formula; symmetry; case; theory; volume per atom [Å³/atom]; measured
monoclinic Cu5RuO4; #15; -; r²SCAN; 12; -
hexagonal SrZrO3 (strontium zirconate); #194; -; r²SCAN; 16; SrZrO3 (Pnma): volume 13.79 Å³/atom (diffraction)
orthorhombic CaMoFe; #63; -; r²SCAN; 23; -
orthorhombic CuIn3Si2; #29; -; r²SCAN; 22; -
Co3AsP; P21/m; -; r2SCAN+rVV10; 13; -
orthorhombic Mn5Ir3; #65; -; r²SCAN; 14; -
trigonal LaCo2AlO5; #143; -; r2SCAN+U; 11; -
monoclinic CrMo4O15; #8; -; r2SCAN+rVV10; 13; -
orthorhombic Ba2NiAs2; #63; -; r²SCAN; 26; -
triclinic SiP2N4S; #2; -; r2SCAN+rVV10; 14; -
monoclinic LaYMgO4; #11; -; r²SCAN; 14; -
monoclinic AuCrSnTe5; #11; -; r2SCAN+rVV10; 27; -
cubic PbI2 (lead iodide); #225; -; r²SCAN; 42; PbI2 (R-3m): volume 41.84 Å³/atom (diffraction)
trigonal YMnO2(BO3); #158; -; r2SCAN+U; 11; -
orthorhombic Y3MoN5; #57; -; r²SCAN; 16; -
monoclinic AlHf3N5; #12; -; r²SCAN; 12; -
trigonal CuSi3; #164; no spin; r²SCAN; 18; -
rhombohedral Fe5ZrO8; #160; -; HSE06; 11; -
trigonal GaSi3; #164; -; r²SCAN; 20; -
monoclinic Bi2CoTe5; #5; no spin; r2SCAN+rVV10; 31; -
orthorhombic MnBe3; #59; -; r²SCAN; 9; -
monoclinic ZrTaCo2; #11; -; PBEsol; 15; -
icosahedral boron arsenide (B6As); -; -; r2SCAN+rVV10; 9; -
hexagonal Sr3Nb2CS4; #194; -; r²SCAN; 21; -